According to MACE-MPA-0 (machine-learned potential), InGaAl2O6 (space group Cm) (ε_biax = +1% in the (001) plane) has a V/N of 11.3 Å³ per atom. In experiments on unstrained AgF (rock salt (B1), Fm-3m), the density is 7.076 g/cm³. According to PBEsol, silver fluoride (AgF) (space group Pm-3m) (ε_biax = +2% in the (001) plane) has a density of 8.048 g/cm^3, an avg. NN distance rNN of 2.572 Å, a minimum distance from F to its nearest neighbors of 2.572 Å, a distance from F to its farthest first-shell neighbor of 2.572 Å and a strain perpendicular to the (001) plane of -2.271 %. At the r²SCAN level, Ti (space group P6/mmm) shows a lowest Γ-point phonon frequency excluding acoustic modes (imaginary reported as negative) of 154.1 cm^-1. At the LDA level, ScIn2GaO6 (space group R3) (ε_biax = +1% in the (0001) plane) shows an electron band mass of 0.27 m_0. At the PET-OMAD-S (machine-learned potential) level, a 2D slab of gallium selenide (GaSe) (remark: without LO-TO splitting) shows a highest-frequency Γ mode without LO–TO splitting of 298 cm^-1. At the PBE+D3(BJ) level, GeSiO4 (space group P2_1) shows a V/N of 15.2 Å³ per atom. According to PBEsol, SiWO5 (space group Pm) has a V/N of 13.5 Å³ per atom. When CdSO4 (Pmn21) is measured, a = 6.558, b = 4.698, c = 4.719 Å (diffraction, on the paper's own axes) and the density is 4.69 g/cm³ (orthorhombic, 298 K). According to PBEsol, α-cadmium sulfate (space group Pmn2_1) has an a of 6.519 Å, a cell parameter along the b axis of 4.737 Å, a cell parameter along the c axis of 4.768 Å, a density of 4.702 g/cm^3 and an avg. NN distance rNN of 1.612 Å. According to HSE06@PBE, CdZnS2 (space group P3m1) (+3% biaxial strain in the (0001) plane) has a calculated direct gap Eg,dir of 2.207 eV. At the PBEsol level, MgHgH3F (space group Amm2) (at a pressure of 2 GPa) shows a distance from H to its farthest first-shell neighbor of 2.056 Å and a ΔV/V of -4.378 %. At the vdW-DF2 level, Ba2LaTaO6 (space group Pmm2) (at a pressure of 2 GPa) shows a calculated direct gap Eg,dir of 3.212 eV. At the r²SCAN level, iridium disulfide (IrS2) (space group P6_3/mmc) (remark: doubtful: it includes the strain energy of another functional's geometry) shows a ΔE relative to Pnma of 603.5 meV per atom. According to GFN1-xTB (tight binding), In4P3N (space group P-43m) has a V/N of 24.2 Å³ per atom. At the PET-MAD-S 1.6 (machine-learned potential) level, Be5Zr (space group P6/mmm) shows a V/N of 10.4 Å³ per atom. Experiment gives As2O3 (arsenolite, Fd-3m) a density of 3.86 g/cm³ (298 K). At the PBEsol level, As2O3 (space group Pccn) shows a density of 4.228 g/cm^3, an avg. NN distance rNN of 1.843 Å, an a of 4.876 Å, a cell parameter along the b axis of 12.38 Å, a cell parameter along the c axis of 5.151 Å and a ⟨dNN⟩ (As site, 5-fold coordination) of 2.149 Å. According to MS2, a 2D slab of Zr2Se3S has an ionisation energy of 6.03 eV. At the HSE06@PBE level, WMo3S8 (space group Pmm2) (ε_biax = +2% in the (010) plane) shows a calculated electronic band gap of 1.15 eV. At the SevenNet-0 (machine-learned potential) level, MgZnHf2O6 (space group R3) (remark: without LO-TO splitting) shows a highest-frequency Γ mode without LO–TO splitting of 634 cm^-1. According to EAM (force field), Co2CuAl (space group P3m1) has a C44 of 33.64 GPa, a Voigt-Reuss-Hill Poisson ratio ν_VRH of 0.320, a longitudinal sound speed in the polycrystalline material of 4.444 km/s, a shear sound speed (polycrystalline) of 2.284 km/s and a Debye temperature from elastic constants of 329.5 K. At the SevenNet-0 (machine-learned potential) level, TiWSi4 (space group Amm2) (+1.6% biaxial strain in the (001) plane) shows a V/N of 14.3 Å³ per atom. At the PBE level, MnRh2NiAl4 (space group Cmmm) shows a density of states within about 0.4 eV of the Fermi energy of 0.443 states/eV per atom, a spin polarization P close to the Fermi level of -27.15 % and a largest single-site spin moment (m_max) of 1.182 μ_B. According to PBE, SD-Li2PNO2 (ε_biax = +3% in the (010) plane) (remark: doubtful) has an orientationally averaged effective hole mass (harmonic average) of 5.932 m_0. At the LDA level, Nb2W2Mo (space group C2/m) (-3% biaxial strain in the (001) plane, other dimensions held) shows an avg. NN distance rNN of 2.630 Å, a minimum distance from Mo to its nearest neighbors of 2.643 Å and a distance from Mo to its farthest first-shell neighbor of 2.751 Å. In experiments on KI (Fm-3m), the bulk modulus is 11.6 GPa (275 K, isothermal). According to r²SCAN, rocksalt potassium iodide has a bulk elastic modulus of 13 GPa.